Simulation summary

DFT (r2SCAN) gives the zirconium iridium boride ZrIr3B in #221 a hyperbolic bandwidth of 0.00 eV, a chroma of 11, a CIELAB lightness of 71, an a* of 1, a b* value of -11 and a solar-weighted absorptance of a planar surface of 49 %.
DFT (r2SCAN) predicts that thorium dioxide (ThO2) in #225 has an off-diagonal share of the lattice thermal conductivity at 300 K from r2SCAN Boltzmann transport of 2 %, a ratio of maximum to minimum directional lattice thermal conductivity at 300 K from the Boltzmann transport equation with the r2SCAN functional of 1.00 and a 4ph scattering rate Γ_4ph normalised by the total rate for heat-carrying modes at 300 K (BTE with r2SCAN force constants) of 3 %.
DFT (r2SCAN) predicts that Ca2Pd2Ge in P4/mbm has a formation energy from the elements of -0.6 eV per atom.
Experiment gives PbF2 (Fm-3m) a volume of 18.02 Å³/atom (diffraction). DFT (r2SCAN) predicts that lead fluoride (PbF2) in #189 has a V/N of 16 Å³ per atom.
time-dependent LDA gives KEuS2 in R-3m a main EELS peak energy (TDDFT) of 13.0 eV.
DFT-PBEsol predicts that intermetallic SrCaAg2Bi2 in #11 has a formation energy from the elements of -0.6 eV per atom.
DFT (r2SCAN) predicts that the titanium technetium hydride Ti3Tc2H2 in #139 has a lowest intraband plasma frequency over all polarization directions of 2.49 eV, a highest Drude plasma frequency along any direction of 4.80 eV, an RMS Fermi velocity vF,rms of 4.41 10⁵ m/s, an electron mean free path–resistivity product λρ_0 of 13.4 10⁻¹⁶ Ω m², a ρλ figure of merit along the optimum axis of 10.3 10⁻¹⁶ Ω m² and a ρλ figure of merit along the least favorable axis of 32.9 10⁻¹⁶ Ω m².
hybrid DFT (HSE06) gives Al1 As1 Te3 Zn3 in #160 a calculated direct band gap of 2.18 eV and a calculated Eg (with SOC) of 1.93 eV.
r2SCAN+rVV10 gives the sodium indium selenide NaIn3Se3 in #58 a crystallographic density Dx of 5.38 g cm⁻³, an energy above the convex hull of competing phases of 3 meV per atom and an E_coh of 3.22 eV per atom.
r2SCAN+rVV10 predicts that Cu2 I1 Te1 in #99 has a crystallographic density Dx of 6.32 g cm⁻³, an energy above the convex hull of competing phases of 19 meV per atom, an E_coh of 3.17 eV per atom and an electronic DOS g(EF) of 0.32 per eV per atom.
r2SCAN+rVV10, from the Fermi surface gives the scandium zirconium carbide Sc3ZrC3 in #161 a mean plasma energy ħω_p of 2.33 eV.
DFT (r2SCAN) gives intermetallic NbPt2 in #71 a formation energy from the elements of -0.8 eV per atom.
DFT-PBEsol gives intermetallic SrYTl2 in #225 a net spin moment of 0.0 μB/atom.
DFT (r2SCAN) gives KTlCN2 in Cm a crystallographic density Dx of 5.01 g cm⁻³, an energy above the convex hull of competing phases of 85 meV per atom and an E_coh of 4.24 eV per atom.
DFT (r2SCAN) predicts that CsIClF in R3m has a V/N of 33 Å³ per atom.
hybrid DFT (HSE06) predicts that IrSb3 in Im-3 has a calculated bandgap of 0.7 eV.
DFT (r2SCAN) predicts that NaCa2Pt2 in Immm has a net spin moment of 0.0 μB/atom.
r2SCAN+D4 predicts that Cd1 Cl2 F4 Hg2 in #164 has a crystallographic density Dx of 5.90 g cm⁻³ and an energy above the convex hull of competing phases of 111 meV per atom.
Experimentally, Be1 Na2 O4 Si1 (Pca21) has a volume of 10.51 Å³/atom (diffraction). hybrid DFT (HSE06) gives Be1 Na2 O4 Si1 in #82 a V/N of 11 Å³ per atom.
DFT (r2SCAN) predicts that N2 S1 Sc3 in #194 has a crystallographic density Dx of 4.05 g cm⁻³, an energy above the convex hull of competing phases of 21 meV per atom, an E_coh of 6.24 eV per atom and an electronic DOS g(EF) of 0.21 per eV per atom.
DFT (r2SCAN) predicts that NaTiO(PO4) in C2/c has a calculated bandgap of 3.4 eV.
DFT (r2SCAN) predicts that the rubidium sodium magnesium fluoride RbNa3Mg4F12 in #146 has a crystallographic density Dx of 3.33 g cm⁻³, an energy above the convex hull of competing phases of 28 meV per atom and an E_coh of 4.56 eV per atom.
DFT (r2SCAN) predicts that the calcium platinum hydride CaPtH5 in #71 has a formation energy from the elements of -0.5 eV per atom.
DFT (r2SCAN) predicts that KAg3O2 in Ima2 (temperature: 300) has a lattice thermal conductivity along the most conductive direction at 300 K (BTE, r2SCAN) of 1.93 W/m-K, a lowest directional κL at 300 K (r2SCAN, phonon BTE) of 0.96 W/m-K, a ratio of maximum to minimum directional lattice thermal conductivity at 300 K from the Boltzmann transport equation with the r2SCAN functional of 2.02, a κL (avg., isotopically pure, 300 K, r2SCAN-BTE) of 1.54 W/m-K, a mean phonon Γ/ω (r2SCAN, 300 K) of 3.1 % and a relative coherence contribution to the lattice thermal conductivity at 300 K (r2SCAN) of 14 %.
Experimentally, PbCu2O2 (C2/c) has a band gap of 1.7 eV (powder, optical measurement). DFT (r2SCAN) predicts that the lead copper oxide PbCu2O2 in #15 has a calculated bandgap of 0.8 eV.
DFT (r2SCAN) predicts that Ga3 P3 Si2 in #160 has a V/N of 20 Å³ per atom.
Experiment gives Li3GaF6 (C2/c) a volume of 10.22 Å³/atom (293 K, diffraction). DFT (r2SCAN) gives lithium hexafluorogallate (Li3GaF6) in #146 a V/N of 10 Å³ per atom.
As measured, K2SiF6 (Fm-3m) has an optical gap of 9.6 eV (powder, 7.3 K, exciton peak in synchrotron VUV luminescence excitation spectrum). hybrid DFT (HSE06) predicts that demartinite (potassium hexafluorosilicate) has a calculated bandgap of 10.0 eV.
DFT (r2SCAN) predicts that the magnesium zinc telluride Mg4ZnTe5 in #160 has a net spin moment of 0.0 μB/atom.
DFT (r2SCAN) predicts that perovskite SrPdH3 has an ω_max(Γ) without LO-TO splitting of 1032 1/cm, a wavenumber of the softest optical phonon of 130 1/cm and a frequency of H vibrating in phase with its periodic images of 892 1/cm.
r2SCAN, from the optical spectrum gives intermetallic HfRh2Zn in #225 a Drude plasma energy ħω_p of 2.94 eV.
hybrid DFT (HSE06) predicts that Cd1 Cl1 F1 in #129 has a calculated bandgap of 3.6 eV.